DFT results

[PBE+rVV10L] beta-GaSe (P63/mmc), sheet, 1 layer: calculated band gap Eg = 2.01 eV [experiment: GaSe (P63/mmc): band gap = 2.3 eV (film, 3 layers, 77 K, scanning tunnelling spectroscopy)]
[r²SCAN+rVV10+SOC] PtRu2GaAl2 (Cmmm), (100) surface plane, 10.6 Å thick film: density of states at the Fermi energy = 0.396 states/eV per atom
[r2SCAN] Al3As2P (Cc) (remark: doubtful: it includes the strain energy of another functional's geometry): E_f = -0.67 eV atom⁻¹
[PBEsol] Rb2Au2I5Cl (Cm): E_f = -0.88 eV atom⁻¹
[PET-OMAD-S (machine-learned potential)] Sc2AlN3 (I4/mmm), (001) surface plane, 19.5 Å thick film: surface energy = 1.07 J m-2
[r2SCAN] ThGeTe (I4/mmm): unit cell dimension a = 4.227 Å, length of lattice vector c = 18.43 Å
[rev-vdW-DF2] rhombohedral boron nitride, 2D sheet, 4-layer slab: conduction-band effective mass = 0.50 m_0
[HSE06] Bi3SbSe3Te3 (Pm), 2D sheet, 2-layer slab: ionization potential = 5.36 eV
[WC] alpha-quartz germanium dioxide, (0001) surface plane, 7.5 Å thick film: ionization potential = 8.17 eV
[AM05] GeZrO4 (P4/nbm): conduction-band effective mass = 1.02 m_0
[HSE06] ordered SnS0.5Te0.5 (R-3m), (11-20) surface plane, 4.3 Å thick film: CBM depth below vacuum = 3.50 eV
[PBE] wurtzite ZnS (P63mc), (11-20) surface, 5.8 Å film: CBM depth below vacuum = 3.51 eV [experiment: ZnS (zincblende, F-43m): electron affinity = 3.9 eV]